First-principles data

Formula; Space group; System; Theory; Result; measured
PdTe2; P-3m1; -; r2SCAN meta-GGA; "unit-cell parameter a 4.066 Å; unit-cell parameter c 5.261 Å; ρ_calc 7.972 g cm⁻³; mean nearest-neighbour (NN) spacing 2.719 Å; smallest first-neighbour distance of tellurium 2.719 Å; largest Te–ligand distance in the first coordination shell 2.719 Å"; a = 4.03, c = 5.12 Å, density = 8.33 g/cm³ (Cd(OH)2 (C6) type, single crystal, pycnometry)
RbAuSe; Cmcm; (001) plane strained biaxially by -1%; DFT (PBEsol); "unit-cell parameter a 6.695 Å; unit-cell parameter b 8.277 Å; unit-cell parameter c 6.851 Å; ρ_calc 6.323 g cm⁻³; mean nearest-neighbour (NN) spacing 2.749 Å; smallest first-neighbour distance of rubidium 3.402 Å"; RbAuSe (Cmcm): a = 6.782, b = 8.332, c = 6.744 Å (diffraction, on the paper's own axes)
LaScRu2O6; R3; -; r2SCAN meta-GGA; "unit-cell parameter a 5.373 Å; unit-cell parameter c 14.70 Å; ρ_calc 6.535 g cm⁻³; mean nearest-neighbour (NN) spacing 2.079 Å"; -
NiGe2; C2/m; -; r2SCAN meta-GGA; "unit-cell parameter a 8.303 Å; unit-cell parameter b 3.660 Å; unit-cell parameter c 6.963 Å; ρ_calc 7.531 g cm⁻³; mean nearest-neighbour (NN) spacing 2.427 Å; conventional-cell β 121.8 °"; -
Ti2Ag; I4/mmm; -; r2SCAN meta-GGA; "unit-cell parameter a 2.942 Å; unit-cell parameter c 11.84 Å; ρ_calc 6.598 g cm⁻³; mean nearest-neighbour (NN) spacing 2.830 Å; smallest first-neighbour distance of silver 2.907 Å; largest Ag–ligand distance in the first coordination shell 2.942 Å"; a = 2.96, c = 11.85 Å (MoSi2 type (C11b), converted to the accepted unit cell)
Ag2CuAl4; R3m; (0001) plane strained biaxially by -3%; r2SCAN meta-GGA; "unit-cell parameter a 2.804 Å; unit-cell parameter c 46.29 Å; ρ_calc 6.122 g cm⁻³; mean nearest-neighbour (NN) spacing 2.699 Å; smallest first-neighbour distance of silver 2.800 Å; largest Ag–ligand distance in the first coordination shell 2.812 Å"; -
Co2Cu3; R-3m; -; r2SCAN meta-GGA; "unit-cell parameter a 2.500 Å; unit-cell parameter c 30.91 Å; ρ_calc 9.187 g cm⁻³; mean nearest-neighbour (NN) spacing 2.467 Å"; -
Pt5S8Se2; P-3m1; +3% uniaxial strain along [1-100]; HSE06+D3; "unit-cell parameter a 3.639 Å; unit-cell parameter c 25.35 Å; ρ_calc 8.090 g cm⁻³; mean nearest-neighbour (NN) spacing 2.399 Å; smallest first-neighbour distance of platinum 2.380 Å; largest Pt–ligand distance in the first coordination shell 2.484 Å"; -
SnS2; Fd-3m; -; HSE06 hybrid DFT; "unit-cell parameter a 10.41 Å; ρ_calc 4.301 g cm⁻³; mean nearest-neighbour (NN) spacing 2.565 Å; smallest first-neighbour distance of sulfur 2.565 Å; largest S–ligand distance in the first coordination shell 2.565 Å"; SnS2 (P-3m1): density = 4.5 g/cm³ (288 to 298 K)
WMnFeGa; P4222; pressure: 5 GPa; r2SCAN meta-GGA; "unit-cell parameter a 5.817 Å; unit-cell parameter c 5.804 Å; ρ_calc 12.32 g cm⁻³; mean nearest-neighbour (NN) spacing 2.507 Å; smallest first-neighbour distance of manganese 2.491 Å; largest Mn–ligand distance in the first coordination shell 2.543 Å"; -
C6Cl2N2S4; P21/c; pressure: 2 GPa; r2SCAN+D3(BJ); "unit-cell parameter a 3.622 Å; unit-cell parameter b 7.644 Å; unit-cell parameter c 15.32 Å; ρ_calc 2.366 g cm⁻³; mean nearest-neighbour (NN) spacing 1.488 Å; smallest first-neighbour distance of sulfur 1.626 Å"; C6Cl2N2S4 (P21/c): a = 3.85, b = 7.958, c = 15.528 Å (293 K, X-ray diffraction, on the paper's own axes)
CuC2N3; Cmcm; -2% [001] uniaxial strain; HSE06+D3; "unit-cell parameter a 3.589 Å; unit-cell parameter b 6.306 Å; unit-cell parameter c 15.32 Å; ρ_calc 2.482 g cm⁻³; mean nearest-neighbour (NN) spacing 1.290 Å; smallest first-neighbour distance of copper 1.808 Å"; CuC2N3 (Cmcm): a = 3.563, b = 6.111, c = 15.259 Å (293 K, powder X-ray diffraction, on the paper's own axes)
chalcopyrite CuGaS2; -; -; HSE06 hybrid DFT; "unit-cell parameter a 5.360 Å; unit-cell parameter c 10.52 Å; ρ_calc 4.338 g cm⁻³; mean nearest-neighbour (NN) spacing 2.298 Å; smallest first-neighbour distance of sulfur 2.290 Å; largest S–ligand distance in the first coordination shell 2.324 Å"; a = 5.36, c = 10.49 Å (tetragonal), density = 4.35 g/cm³ (chalcopyrite)
Pb2TiSnO6; Fm-3m; -; r2SCAN meta-GGA; "unit-cell parameter a 8.011 Å; ρ_calc 8.746 g cm⁻³; mean nearest-neighbour (NN) spacing 2.142 Å"; -
AgPbSeF; P4/nmm; (001) plane strained biaxially by -1%; HSE06 hybrid DFT; "unit-cell parameter a 4.105 Å; unit-cell parameter c 9.616 Å; ρ_calc 8.466 g cm⁻³; mean nearest-neighbour (NN) spacing 2.663 Å; smallest first-neighbour distance of fluorine 2.550 Å; largest F–ligand distance in the first coordination shell 2.550 Å"; -
RuFeP4; P2/m; (001) plane strained biaxially by +1%; HSE06 hybrid DFT; "unit-cell parameter a 5.038 Å; unit-cell parameter b 2.810 Å; unit-cell parameter c 5.738 Å; ρ_calc 5.740 g cm⁻³; mean nearest-neighbour (NN) spacing 2.254 Å; smallest first-neighbour distance of iron 2.255 Å"; -